When TaNb3Ru12 [Im-3m] is calculated with GGA-PBEsol, the polycrystalline longitudinal sound velocity is 6.364 km/s, the speed of sound (shear waves, polycrystal) is 3.461 km/s and the Debye temperature from elastic wave velocities is 473.7 K.
We ran r²SCAN+rVV10 on N substituting for O (site 3 of 3) in K2LiBO3 [P1] (1 in 18) (remark: doubtful: it includes the strain energy of another functional's geometry) and found that its substitutional energy is 5.05 eV.
We ran HSE06 on CsK<sub>3</sub>Mg<sub>2</sub>Pb<sub>2</sub> [Pm] and found that its calculated energy separation between the highest filled and lowest empty states is 0.122 eV.
We ran GGA-PBEsol on a sulfur dopant on a nitrogen site (next to 4 Sc) in ordered Sc<sub>0.5</sub>Al<sub>0.5</sub>N [R3m] (substituted fraction x = 1/16) and found that its total spin moment m<sub>s</sub> of the cell is 1 μ_B and its largest single-site spin moment (m<sub>max</sub>) is 0.101 μ_B.
When a neutral Ta-on-V antisite in Ta3VN4 [P-6m2] (32-atom cell, from the pure elements) is calculated with r²SCAN, the ΔE<sub>f</sub> is -0.30 eV.
We ran GGA-PBEsol on a titanium dopant on a tantalum site (next to 4 As and 2 P) in Ta<sub>3</sub>Nb<sub>3</sub>AsP<sub>5</sub> [P1] (substituted fraction x = 1/12) and found that its lattice parameter a is 3.332 angstrom, its b is 3.334 angstrom, its lattice constant c is 17.16 angstrom, its mean dopant-site bond length (CN = 6) is 2.519 angstrom and its relative change in mean atomic volume is -0.123 %.
When a neutral missing hafnium atom (site 2 of 3) in Hf<sub>3</sub>ZrTi<sub>2</sub>N<sub>6</sub> [P1] (vs. pure elements, 36 atoms/cell) is calculated with r²SCAN, the ΔE<sub>f</sub> is 1.80 eV.
We ran r²SCAN+D3(BJ) on titanium(III) oxide chloride [Pmmn] and found that its calculated electronic band gap is 0.00 eV. As measured, it has a band gap of 2.0 eV (orthorhombic FeOCl type, optical spectroscopy).
When the (100) facet of BPSe<sub>4</sub> [I-4] (film 11.2 angstroms in thickness) is calculated with HSE06, the specific surface energy is 0.26 J/m².
When an antimony dopant on a tin site in A15 niobium stannide [Pm-3n] (substituted fraction x = 1/8) is calculated with r²SCAN, the lattice parameter a is 5.302 angstrom, the mean dopant-site bond length (CN = 12) is 2.953 angstrom and the relative change in mean atomic volume is -0.153 %.
We ran GAM on the (110) facet of Sc<sub>4</sub>AsSe<sub>4</sub> [I4/m] (film 6.0 angstroms in thickness) and found that its work function Φ is 3.78 eV.
When FeAl<sub>6</sub>Ge<sub>2</sub> [P-62m] is calculated with r²SCAN, the lattice parameter a is 6.709 angstrom, the lattice constant c is 3.646 angstrom, the density is 4.241 g/cm^3, the average nearest-neighbor distance is 2.474 angstrom and the shortest interatomic distance d<sub>min</sub> is 2.437 angstrom.
When Sr<sub>2</sub>CuSi [R3m] is calculated with r²SCAN+SOC, the DOS near E<sub>F</sub> (about ±0.4 eV) is 0.594 states/eV per atom.
When Au<sub>6</sub>Ag<sub>5</sub>Ge [Immm] is calculated with PET-OMat-S (machine-learned potential), the Hill shear modulus is 14.03 GPa, the modulus of elasticity (Hill average) is 40.26 GPa, the ν (Hill average) is 0.435, the polycrystalline longitudinal sound velocity is 2.966 km/s, the speed of sound (shear waves, polycrystal) is 1.006 km/s and the Debye temperature from elastic wave velocities is 130.2 K.
When the (010) surface of CuBSSe [Cc] (14.4 Å film) is calculated with PET-OMAD-S (machine-learned potential), the specific surface energy is 0.39 J/m².
We ran PET-MAD-S 1.6 (machine-learned potential) on Ti<sub>2</sub>CSn [C2/m] and found that its bulk modulus B is 115 GPa. When Ti2CSn (MAX phase, P63/mmc) is measured, the bulk modulus is 152 GPa.